DFT results

r²SCAN+rVV10 predicts that AlBe$_{6}$LiS$_{16}$Zn$_{8}$ (P1) has a density of 3.37 g/cm³, an energy above competing phases of 33 meV/atom and a cohesive energy of 3.96 eV/atom.
r2SCAN gives Al$_{2}$Ti (Immm) an energy of formation of -0.20 eV/atom.
r²SCAN+rVV10 gives Br$_{10}$Ca$_{5}$F$_{10}$GaRb$_{9}$ (I4) a density of 3.83 g/cm³, an energy above competing phases of 106 meV/atom and a cohesive energy of 4.09 eV/atom.
r2SCAN gives Li$_{3}$MnN$_{3}$Sr (R$\bar{3}$) a bulk modulus of 87 GPa.
r²SCAN+rVV10 gives SbSiTe₃ (R3̄, no. 148) a shear modulus of 14 GPa and a Young's modulus of 35 GPa.
r2SCAN gives AuAl (Pnma) a bulk modulus of 121 GPa.
r2SCAN gives Al$_{2}$Sc (P6/mmm) a net moment of 0.00 μB/atom.
r²SCAN+U gives a neutral O vacancy in NaCa2Mn2(AsO4)3 (I41/acd) (O-rich) a defect formation energy of 2.91 eV.
r2SCAN gives the (001) surface plane of F$_{5}$Ga$_{2}$H$_{2}$N (C2) a surface energy of 0.64 J/m2.
r²SCAN+rVV10 predicts that K$_{3}$Po$_{3}$Si (C2/c) has a bulk modulus of 14 GPa.
r²SCAN+rVV10 predicts that CdZn4Te4S (Imm2) has a net moment of 0.00 μB/atom.
r2SCAN predicts that Pd3AsSe2S3 (P212121) has an energy of formation of -0.31 eV/atom.
r2SCAN predicts that the (100) surface of Gd16Si8O37 (P1) has a surface energy of 0.92 J/m2.
HSE06 gives H$_{3}$N$_{2}$Sc$_{3}$ (R$\bar{3}$m) a calculated band gap of 0.00 eV.
PBEsol predicts that the (210) surface plane of half-Heusler GaPtTa has a surface energy of 2.39 J/m2.
r2SCAN gives neodymium aluminum oxide (NdAlO$_{3}$) (Cmcm) a volume of 14.1 Å³/atom. Measurements on NdAlO3 (R-3c) find a volume of 10.69 Å³/atom (diffraction).